We ran DFT-PBE on tetragonal lanthanum tantalum nitride (La3Ta2N6) in #139 and found that its cell volume per atom is 15.3 Å³/atom. When it is measured, the volume is 15.38 Å³/atom (293 K, diffraction).